Q: What does DFT-PBEsol give for GaAl2N3 (space group C222, #21) (under an applied pressure of 5 GPa)?
A: The mean electron effective mass is 0.37 electron masses.

Q: What does PET-MAD-S 1.6 (machine-learned potential) give for anatase titanium(IV) oxide (space group I41/amd, #141)?
A: The lowest optical phonon at the zone centre (negative if imaginary) is 118.3 cm⁻¹.

Q: What does PET-OMat-S (machine-learned potential) give for BaPtGe (space group P213, #198)?
A: The volume is 27 Å³ per atom.
In experiments on it, the volume is 25.59 Å³/atom (diffraction).

Q: What does DFT-PBEsol give for SnSiC2 (space group P3m1, #156) (P3m1 configuration, 38% heteroatomic pairs)?
A: The mean electron effective mass is 0.39 electron masses.

Task: estimate the rVV10 result for GeSc2S2Te2 (space group R3m).
Answer: formation energy -1.1 eV per atom

Task: estimate the r2SCAN+rVV10 result for TaGe2 (space group P6222) (remark: doubtful: it includes the strain energy of another functional's geometry).
Answer: energy relative to the MoSi2 type structure -52.63 meV/atom

Q: What does DFT (r2SCAN) give for Rh2CoPtAl4 (space group P4/mmm, #123)?
A: The net magnetic moment is 0.1 μB per atom.

Q: What does DFT (LDA) give for NaGa4 (space group I4/mmm)?
A: The density of states within about 0.2 eV of the Fermi level is 0.222 states/eV per atom.

Task: estimate the MACE-MPA-0 (machine-learned potential) result for CrVO3 (space group R32, #155) ((0001) plane strained biaxially by -2%).
Answer: volume 10 Å³ per atom

Q: What does DFT-PBEsol give for O3-type sodium chromium oxide (under uniaxial strain of -2% in the [1-100] direction) (remark: not the ground state)?
A: The mean transverse strain is 0.483 %.

Task: estimate the PET-MAD-S 1.6 (machine-learned potential) result for Cd3ZnS3Se (space group Pm) (+1.5% uniaxial strain along [010]).
Answer: energy relative to the unstrained cell 0.912 meV/atom and uniaxial stress, positive in tension 0.789 GPa

Q: What does DFT-PBEsol give for a 2D sheet of Hf4ZrSnS12?
A: The calculated smallest direct gap is 0.698 eV.

Task: estimate the DFT (LDA) result for CaMnN2 (space group P63/mmc, #194) ((10-10)-layered antiferromagnetic order).
Answer: largest spin moment on one atom 2.446 μB

Q: What does DFT-PBE give for AuGa2 (space group Fm-3m, #225)?
A: The elastic constant C44 is 23.48 GPa, the Poisson's ratio (Hill average) is 0.388, the longitudinal speed of sound in a polycrystal is 3.182 km/s, the transverse speed of sound in a polycrystal is 1.364 km/s and the elastic Debye temperature is 169.2 K.
Measurements on it find a Debye temperature of 196 K (fluorite).

Q: What does MACE-MPA-0+D3(BJ) (machine-learned potential) give for rutile SnO2 (space group P42/mnm) (+0.75% shear strain between [100] and [001])?
A: The lowest optical phonon at the zone centre (negative if imaginary) is 99.17 cm⁻¹.

Task: estimate the DFT (r2SCAN) result for ZrTa3C4 (space group C2/m) (+1% biaxial strain in the (001) plane, other dimensions held).
Answer: density of states within about 0.4 eV of the Fermi level 0.282 states/eV per atom, energy relative to the unstrained cell 5.372 meV/atom and mean in-plane stress, positive in tension 7.378 GPa